According to GGA-PBE, tetragonal B2CrV2 in P4/mbm, #127 has a unit-cell edge length a of 5.640 Å and a c of 3.003 Å.

At the GGA-PBE level, monoclinic AlIn3N6Sc2 in Cm, #8 (-2.4% isotropic strain within the (001) plane) shows a unit-cell edge length a of 16.32 Å, a b-axis lattice constant of 3.141 Å, a c of 5.684 Å, a mass per unit volume of 6.541 g/cm3, a mean nearest-neighbour distance of 2.176 Å and a min. Sc–1NN distance of 2.156 Å.

At the PBE+U level, orthorhombic CoCsF6Zn in Imma, #74 shows a unit-cell edge length a of 7.332 Å, a b-axis lattice constant of 7.517 Å and a c of 10.56 Å.

According to PBE+D3(BJ), monoclinic AgCl4In in C2/m, #12 has a unit-cell edge length a of 11.84 Å, a b-axis lattice constant of 3.819 Å, a c of 6.815 Å, a mass per unit volume of 4.020 g/cm3, a mean nearest-neighbour distance of 2.563 Å and a conventional unit-cell parameter β of 102.2 degrees.

At the PBE+D3(BJ) level, 2H-S2Sn (+1% uniaxial deformation along [1-100]) shows a unit-cell edge length a of 3.693 Å, a c of 5.779 Å, a mass per unit volume of 4.475 g/cm3, a mean nearest-neighbour distance of 2.582 Å, a min. Sn–1NN distance of 2.582 Å and a largest Sn–ligand distance in the first coordination shell of 2.596 Å. When unstrained S2Sn (P-3m1) is measured, the density is 4.5 g/cm³ (288 to 298 K). When unstrained S2Sn (hexagonal, P-3m1) is measured, a = 3.638, c = 5.88 Å.

At the PBE+U level, orthorhombic Gd2Ni8P in Amm2, #38 shows a unit-cell edge length a of 3.905 Å, a b-axis lattice constant of 16.22 Å and a c of 4.869 Å.

At the GGA-PBEsol level, Si2CO6 in C2 (at 10 GPa) shows a unit-cell edge length a of 7.298 Å, a b-axis lattice constant of 4.641 Å, a c of 4.970 Å, a mass per unit volume of 3.239 g/cm3, a mean nearest-neighbour distance of 1.477 Å and a min. O–1NN distance of 1.376 Å.

According to GGA-PBEsol, corundum-type Mg4O9Ta2 in P-3c1, #165 has a unit-cell edge length a of 5.159 Å, a c of 14.01 Å, a mass per unit volume of 6.200 g/cm3 and a mean nearest-neighbour distance of 1.968 Å. Experimentally, it has a = 5.165, c = 14.046 Å (diffraction).

According to r²SCAN, orthorhombic Pt3Sn2Zn3 in Pmm2, #25 (-1% uniaxial deformation along [100]) has a unit-cell edge length a of 4.759 Å, a b-axis lattice constant of 6.035 Å, a c of 4.641 Å, a mass per unit volume of 12.69 g/cm3, a mean nearest-neighbour distance of 2.654 Å and a min. Sn–1NN distance of 2.688 Å.

According to GGA-PBEsol, MoSi2-type Ni2Ta (under 5 GPa) has a unit-cell edge length a of 3.112 Å, a c of 7.749 Å, a mass per unit volume of 13.20 g/cm3, a mean nearest-neighbour distance of 2.550 Å, a min. Ta–1NN distance of 2.554 Å and a largest Ta–ligand distance in the first coordination shell of 2.579 Å. When Ni2Ta (I4/mmm) at ambient pressure is measured, a = 3.154, c = 7.905 Å (diffraction).

At the GGA-PBEsol level, trigonal ordered ZnS0.5Se0.5 in P3m1, #156 shows a unit-cell edge length a of 3.885 Å, a c of 19.09 Å, a mass per unit volume of 4.826 g/cm3, a mean nearest-neighbour distance of 2.357 Å, a min. Zn–1NN distance of 2.317 Å and a largest Zn–ligand distance in the first coordination shell of 2.449 Å.

At the GGA-PBEsol level, monoclinic As3In7P4 in Cm, #8 shows a unit-cell edge length a of 18.34 Å, a b-axis lattice constant of 4.216 Å, a c of 10.31 Å, a mass per unit volume of 5.174 g/cm3, a mean nearest-neighbour distance of 2.561 Å and a conventional unit-cell parameter β of 111.9 degrees.